We ran DFT (r2SCAN) on ZrGe$_{2}$SiO$_{8}$ (Cmm2) and found that its average volume per atom is 9.8 A^3/atom.

When InLaAs (I4$_{1}$md) is calculated with PET-OMat-S (machine-learned potential), the average volume per atom is 28.5 A^3/atom.

When CdI2-type palladium ditelluride (biaxially strained by -3% in the (0001) plane) is calculated with PET-OMAD-S (machine-learned potential), the average volume per atom is 23.4 A^3/atom. Experimentally, unstrained PdTe2 (P-3m1) has a volume of 23.90 Å³/atom (113 K, diffraction).

We ran PET-OMAD-S (machine-learned potential) on SiSn (Cm) (+1% biaxial strain in the (100) plane) and found that its average volume per atom is 27.0 A^3/atom.

We ran DFT (LDA) on wurtzite indium monophosphide (P6$_{3}$mc) and found that its average volume per atom is 24.6 A^3/atom. Experiment gives InP (F-43m) a volume of 25.03 Å³/atom (diffraction).

When Ge$_{5}$Si$_{11}$ (Pm) (biaxially strained by -1% in the (010) plane) is calculated with Tersoff (force field), the average volume per atom is 20.5 A^3/atom.

When Ba3Ti2SnO9 (Pmm2) is calculated with SevenNet-0 (machine-learned potential), the average volume per atom is 13.9 A^3/atom.

We ran DFT-PBE on LuCrB4 (Pbam) and found that its average volume per atom is 9.4 A^3/atom.

When La2LuInO6 (R3) is calculated with DFT (r2SCAN), the average volume per atom is 15.3 A^3/atom.

When TaSiC$_{2}$ (R3m) is calculated with DFT-PBEsol, the average volume per atom is 12.2 A^3/atom.

When PbSi$_{6}$C$_{7}$ (R3m) is calculated with DFT-PBEsol, the average volume per atom is 11.3 A^3/atom.

When Ta$_{2}$LiNaO$_{6}$ (R32) is calculated with PET-OMat-S (machine-learned potential), the average volume per atom is 11.6 A^3/atom.

When NaPSeTe (P3m1) (under an applied pressure of 3 GPa) is calculated with rSCAN, the average volume per atom is 29.0 A^3/atom.

We ran PET-OMAD-S (machine-learned potential) on high quartz (silicon(IV) oxide) (biaxially strained by +1% in the (0001) plane) and found that its average volume per atom is 14.0 A^3/atom. Experiment gives unstrained SiO2 (P6222) a volume of 13.23 Å³/atom (diffraction).

When AlGaNi$_{6}$ (P4/mmm) (biaxially strained by +2% in the (001) plane) is calculated with DFT-PBEsol, the average volume per atom is 11.1 A^3/atom.

We ran DFT-PBEsol on C-type yttrium sesquioxide (biaxially strained by -1% in the (001) plane) and found that its average volume per atom is 14.5 A^3/atom. Experimentally, unstrained Y2O3 (Ia-3) has a volume of 14.81 Å³/atom (diffraction).

We ran rigid-ion Morse (force field) on Sn$_{2}$CaSrO$_{6}$ (Fm$\bar{3}$m) and found that its average volume per atom is 13.2 A^3/atom.

We ran PET-MAD-S 1.6 (machine-learned potential) on Pb$_{2}$MgS$_{2}$Se (Immm) (biaxially strained by -1.2% in the (001) plane) and found that its average volume per atom is 24.2 A^3/atom.

When MnMo (Cmmm) is calculated with DFT (LDA), the average volume per atom is 12.8 A^3/atom.

We ran PET-MAD-S 1.6 (machine-learned potential) on Cd3SSeTe (P3m1) and found that its average volume per atom is 29.6 A^3/atom.

When MnPd$_{2}$Co$_{2}$ (R3m) (biaxially strained by -1.2% in the (0001) plane) is calculated with DFT-PBEsol, the average volume per atom is 12.6 A^3/atom.

We ran DFT (r2SCAN) on Hg-1223 (Cu$_{3}$Ca$_{2}$Ba$_{2}$HgO$_{8}$) and found that its average volume per atom is 14.9 A^3/atom.

We ran DFT-PBEsol on brownmillerite In$_{2}$Sr$_{2}$O$_{5}$ (Ima2) (uniaxially strained by +1.6% along [100]) and found that its average volume per atom is 15.6 A^3/atom. In the lab, unstrained In2Sr2O5 (Ima2) shows a volume of 15.46 Å³/atom (diffraction).

We ran DFT (r2SCAN) on Be$_{2}$CaAs$_{2}$ (P$\bar{3}$m1) (uniaxially strained by -2% along [0001]) and found that its average volume per atom is 17.5 A^3/atom.

We ran DFT-PBEsol on orthorhombic magnesium germanium nitride (Pna2$_{1}$) and found that its average volume per atom is 11.8 A^3/atom.

We ran MACE-MPA-0 (machine-learned potential) on HgSiO$_{3}$ (C2/m) and found that its average volume per atom is 12.2 A^3/atom.

We ran DFT-PBEsol on VLiF$_{3}$ (P6$_{3}$/mmc) (remark: not the ground state) and found that its average volume per atom is 16.2 A^3/atom.

When Zr$_{3}$Hf$_{3}$O$_{2}$ (C2) is calculated with DFT-PBE, the average volume per atom is 17.8 A^3/atom.

When aluminum(III) oxide (R3m) (uniaxially strained by +1.5% along [11$\bar{2}$0]) is calculated with DFT-PBE, the average volume per atom is 9.4 A^3/atom. Measurements on unstrained Al2O3 (R-3c) find a volume of 8.47 Å³/atom (diffraction).

When Sn$_{6}$SSe$_{2}$Te$_{3}$ (C2/m) is calculated with DFT (LDA), the average volume per atom is 27.5 A^3/atom.

We ran DFT-PBEsol on SiC (P63mc) and found that its average volume per atom is 10.3 A^3/atom. As measured, SiC (R3m) has a volume of 10.35 Å³/atom (diffraction).

We ran DFT-PBEsol on NiTiSi$_{2}$ (P4/mmm) and found that its average volume per atom is 12.4 A^3/atom.